r²SCAN+D3(BJ) run on In3GaSe3S (Cm), 2D sheet, 2-layer stack finished: calculated E_g (direct) = 1.545 eV
PBE0@PBE run on 1T-hafnium(IV) selenide, 2D sheet, 1-layer finished: calculated E_g (direct) = 3.088 eV; vs experiment: bulk HfSe2 (1T, P-3m1): smallest direct gap 2.02 eV (reflectivity)
r²SCAN+D4 run on tetradymite-type Bi2Se2Te, 2D sheet, 1-layer finished: calculated E_g (direct) = 1.730 eV; vs experiment: bulk Bi2Se2Te (alloy, R-3m): band gap 0.25 eV (ARPES at 10-80 K)
LDA run on rutile hafnium(IV) oxide, (001) surface, thickness t = 11.2 Å finished: calculated E_g (direct) = 3.447 eV; vs experiment: bulk HfO2 (phase not stated): smallest direct gap 5.9 eV
HSE06@PBE run on Ga3Al2P4As (Cm), (010) surface, thickness t = 3.9 Å finished: calculated E_g (direct) = 2.846 eV
PBE run on BiTaO4 (I41/amd), (110) surface, 10.5 Å film finished: calculated E_g (direct) = 3.212 eV; vs experiment: bulk BiTaO4 (P-1): band gap 3.06 eV (powder, UV-vis diffuse reflectance)
HSEsol run on Cd2HgSeTe2 (P3m1), (11-20) surface, thickness t = 9.0 Å finished: calculated E_g (direct) = 1.798 eV
HSE06@PBE run on rutile GeO2 (P42/mnm), (100) surface, 6.7 Å film finished: calculated E_g (direct) = 3.846 eV; vs experiment: bulk GeO2 (rutile, P42/mnm): band gap 4.68 eV
HSE06+D3(BJ)-ATM run on Mg2Zn3Te5 (R3m) finished: calculated E_g (direct) = 2.425 eV
PBEsol run on tin platinum telluride (SnPtTe4) (Imma), (110) surface, thickness t = 5.7 Å finished: calculated E_g (direct) = 0.523 eV
vdW-DF-C09 run on Ta2O5 (Pmmn), (010) surface, 19.5 Å film finished: calculated E_g (direct) = 1.876 eV; vs experiment: bulk Ta2O5 (Amm2): band gap 4.0 eV (powder, diffuse reflectance)
PBE+D3(BJ) run on zinc-blende aluminium arsenide, (110) surface, thickness t = 4.0 Å finished: calculated E_g (direct) = 2.220 eV; vs experiment: bulk AlAs (zincblende, F-43m): smallest direct gap 3.14 eV (300 K, transmission)
PBE0@PBE run on N-phase sodium metaniobate, (11-20) surface, thickness t = 5.5 Å finished: calculated E_g (direct) = 6.024 eV; vs experiment: bulk NaNbO3 (Pbcm): smallest direct gap 4.45 eV (295 K, spectroscopic ellipsometry)
r2SCAN run on tin germanide (SnGe) (R-3m), (11-20) surface, 4.3 Å film with H-terminated surfaces finished: calculated E_g (direct) = 2.068 eV
HSE06@PBE run on zinc-blende ZnS, (110) surface, thickness t = 3.9 Å finished: calculated E_g (direct) = 4.014 eV; vs experiment: bulk ZnS (sphalerite, F-43m): band gap 3.7 eV (0 K)
PBE run on TaSiC2 (R3m), (11-20) surface, thickness t = 6.4 Å finished: calculated E_g (direct) = 0.409 eV
LDA run on SnBiSbS4 (R3m), 2D sheet, 2-layer stack finished: calculated E_g (direct) = 0.352 eV
HSE06@PBE run on magnesium zinc sulfide (Mg4ZnS5) (C2/m), (100) surface, thickness t = 5.3 Å finished: calculated E_g (direct) = 2.567 eV
PBEsol run on silver diphosphide (AgP2) (P2_1/c) finished: calculated E_g (direct) = 0.643 eV
HSE06@PBE run on lead metagermanate (PbGeO3) (C2/m) finished: calculated E_g (direct) = 2.325 eV
PBEsol run on copper indium aluminum oxide (Cu2InAlO4) (C2/m), (010) surface, thickness t = 4.6 Å finished: calculated E_g (direct) = 0.473 eV
LAK run on α-plumbous oxide (P4/nmm), 2D sheet, 1-layer finished: calculated E_g (direct) = 2.935 eV; vs experiment: bulk PbO (P4/nmm): smallest direct gap 2.84 eV (300 K, optical absorption)
HSE06@PBE run on zirconium orthogermanate (ZrGeO4), film, in (001) orientation,, ≈11 Å thick, O → S substitution at the outermost O sites finished: calculated E_g (direct) = 2.782 eV
PBE run on MgPbSSe (R3m) finished: calculated E_g (direct) = 1.126 eV
PBE run on hafnon (hafnium(IV) silicate), (110) surface, thickness t = 9.4 Å finished: calculated E_g (direct) = 4.370 eV
vdW-DF2 run on SnPtS2Se2 (C2/m), sheet, 1 layer finished: calculated E_g (direct) = 1.280 eV
PBE run on B1 rubidium fluoride, (001) surface, thickness t = 11.5 Å finished: calculated E_g (direct) = 4.867 eV; vs experiment: bulk RbF (Fm-3m): optical gap 9.5 eV (lowest absorption peak)
LDA run on diamond cubic Si (Fd-3m), (111) surface, 12.6 Å film, hydrogen-capped finished: calculated E_g (direct) = 1.757 eV; vs experiment: bulk Si (Fd-3m): smallest direct gap 3.4 eV (300 K)
HSE06@PBE run on cadmium tin molybdenum oxide (CdSnMoO6) (P312), (11-20) surface, thickness t = 5.3 Å finished: calculated E_g (direct) = 4.144 eV
HSE06@PBE run on orthorhombic zinc germanium dinitride (Pna2_1), (100) surface, thickness t = 5.5 Å finished: calculated E_g (direct) = 2.771 eV; vs experiment: bulk ZnGeN2 (Pna21): band gap 3.2 eV (powder, diffuse reflectance at room temperature)
r2SCAN run on Al2GaP2As (P3m1) finished: calculated E_g (direct) = 2.043 eV
r2SCAN run on geikielite (magnesium titanium trioxide), (0001) surface, thickness t = 14.0 Å finished: calculated E_g (direct) = 2.916 eV; vs experiment: bulk MgTiO3 (R-3): band gap 3.7 eV (298 K)